Calculated properties

| Formula | Space group | Case | Method | Remark | Highest phonon wavenumber at q = 0 (without LO–TO splitting) [cm^-1] | measured |
|---|---|---|---|---|---|---|
| rock-salt PbSe | Fm-3m | at 2 GPa | DFT (PBEsol) | without LO-TO splitting | 68 | PbSe (NaCl type, Fm-3m) at ambient pressure: zone-centre TO phonon 44 cm⁻¹ (77 K) |
| cubic BAs | F-43m | +3.6% uniaxial strain along [111] | PET-MAD-S 1.6 (machine-learned potential) | without LO-TO splitting | 669 | unstrained BAs (zinc blende, F-43m): highest zone-centre phonon 698 cm⁻¹ (single crystal, 294 K, Raman spectroscopy) |
| rock salt potassium fluoride | - | -1% biaxial strain in the (001) plane | DFT (PBEsol) | without LO-TO splitting | 199 | unstrained KF (Fm-3m): highest zone-centre phonon 185.8 cm⁻¹ |
| B1 barium monosulfide | - | +0.8% biaxial strain in the (001) plane | PBE+D3(BJ) | without LO-TO splitting | 157 | unstrained BaS (Fm-3m): highest zone-centre phonon 150 cm⁻¹ (infrared reflection TO mode) |